Computed values

PtNi3Ge4 [P4/mmm], at 5 GPa | PBEsol (remark: doubtful) | c lattice constant: 12.02 Å
ThCr2Si2-type PrCo2Si2, -1.6% biaxial strain in the (001) plane | PBE (remark: doubtful: the cells may be in different spin or electronic states, so their differences needn't come from the stated change) | c lattice constant: 9.950 Å | density: 6.963 g/cm³ | lattice strain perpendicular to the (001) planes: -0.848 %
MnAs2O6 [P-31m], -1.6% uniaxial strain along [11-20] | PBE | c lattice constant: 4.756 Å | density: 5.133 g/cm³ | mean nearest-neighbour (NN) spacing: 1.896 Å | d_min(As–first shell): 1.854 Å | longest As–X distance (X = first-shell neighbor): 1.870 Å | mean lateral strain ε_lat: 0.507 % [measured: unstrained MnAs2O6 (P-31m): a = 4.796, c = 4.692 Å (neutron powder diffraction)]
AlCu [R-3m], +1.6% biaxial strain in the (10-10) plane | PBE | c lattice constant: 12.56 Å | density: 5.363 g/cm³ | mean nearest-neighbour (NN) spacing: 2.618 Å | d_min(Al–first shell): 2.618 Å | longest Al–X distance (X = first-shell neighbor): 2.826 Å | lattice strain perpendicular to the (10-10) planes: -1.687 % [measured: unstrained AlCu (body-centered orthorhombic): density = 5.13 g/cm³]